Calculations on Hf2TaNbC4 [P2/m] with r²SCAN yield a theoretical bandgap of 0.0 eV.
With GGA-PBEsol, we obtain for Ga2PdCaSi [I4mm] an electronic density of states near the Fermi level (within about 0.2 eV) of 0.341 states/eV per atom.
Calculations on Ga4PtIr3 [P4/mmm] with PET-OMat-S (machine-learned potential) yield a c44 of 39.86 GPa, a Poisson's ratio (Hill) of 0.383, a polycrystalline longitudinal sound velocity of 4.190 km s⁻¹, a polycrystalline transverse sound velocity of 1.822 km s⁻¹ and a ΘD (elastic) of 250.8 K.
Calculations on AgScSe2 [R-3m] with GGA-PBEsol yield a volume of 25 Å^3/atom.
With r²SCAN, we obtain for manganese monoselenide (MnSe) [Cmc2_1] a volume of 25 Å^3/atom. Experiment gives MnSe (P63mc) a volume of 24.70 Å³/atom (diffraction).
With HISS+SOC, we obtain for bismuth orthotantalate (BiTaO4) [I4_1/a] a theoretical bandgap of 4.5 eV. Measurements on BiTaO4 (phase not stated) find a band gap of 2.6 eV.
With DFT-LDA, we obtain for RhAl3 [Pmmn] a theoretical bandgap of 0.0 eV.
With PET-MAD-S 1.6+D3(BJ) (machine-learned potential), we obtain for RuTaLiGe [F-43m] a min. optical phonon freq. at Γ (imag. as negative) of 174.4 cm^-1, a lattice thermal conductivity (κxx + κyy + κzz)/3 at 300 K of 15.98 W/(m K) and a κl,avg (300 K, no isotope scattering) of 17.25 W/(m K).
Calculations on Ga4InP3As2 [I-4m2] with r2SCAN+SOC yield a harmonic average of the effective mass of holes over crystal directions of 0.187 m_e.
Calculations on NiCo2Sc3 [P4/mmm] with HSE yield a theoretical bandgap of 0.0 eV.
With rVV10, we obtain for VSnS2Se2 [P-3m1] a min. optical phonon freq. at Γ (imag. as negative) of 28.41 cm^-1.
Calculations on ZnHgMg2Te2Se2 [Pmm2] with DFT-LDA (remark: doubtful) yield a harmonic average of the effective mass of holes over crystal directions of 0.236 m_e.
Calculations on Sn8Eu3Ca [P-3m1] with GGA-PBEsol yield a ΔEf of -0.5 eV per atom.
With SG4, we obtain for Sb2S2Se [R-3m] (remark: doubtful: it includes the strain energy of another functional's geometry) a ΔEf of -0.2 eV per atom.
Calculations on AuPtScMg [F-43m] with PET-OMAD-S (machine-learned potential) yield a ΔEf of -0.9 eV per atom.
Calculations on AlAgBa [P4/nmm] with GGA-PBEsol yield a bulk modulus K of 28 GPa.
Calculations on InB2P3 [P3m1] with r²SCAN (remark: without LO-TO splitting) yield an ω_max(Γ) of 818 cm^-1.
With r2SCAN+D3(BJ), we obtain for SrMg2P2O8 [R-3] (remark: without LO-TO splitting) an ω_max(Γ) of 1195 cm^-1.
With PET-OMat-S (machine-learned potential), we obtain for InB3P2Sb2 [C2] a ΔEf of 0.2 eV per atom.
With G0W0+BSE, we obtain for barium carbodiimide (BaCN2) [R-3m] (+1% (0001) biaxial strain, out-of-plane dimension fixed) an electron–hole binding energy of the lowest direct excitonic state of 1.347 eV, an energy of the lowest optically active exciton of 4.931 eV and a n at 589 nm including e–h interaction of 1.868.
Calculations on CuBaAs2 [R-3m] with optB88-vdW (remark: doubtful) yield an average band velocity magnitude at EF of 4.747 10⁵ m/s.
With GGA-PBEsol, we obtain for Zr2CB [P4mm] a c33 of 445.9 GPa, a c44 of 104.0 GPa, a Poisson's ratio (Hill) of 0.233, a polycrystalline longitudinal sound velocity of 7.646 km s⁻¹, a polycrystalline transverse sound velocity of 4.510 km s⁻¹ and a ΘD (elastic) of 625.3 K.
Calculations on Li2SiS3 [Cc] with DD-r2SCANH+SOC yield a theoretical minimum direct energy gap of 5.250 eV.
With r²SCAN, we obtain for In2ScN3 [P3m1] (-1% equibiaxial strain in (0001)) a theoretical bandgap of 1.0 eV.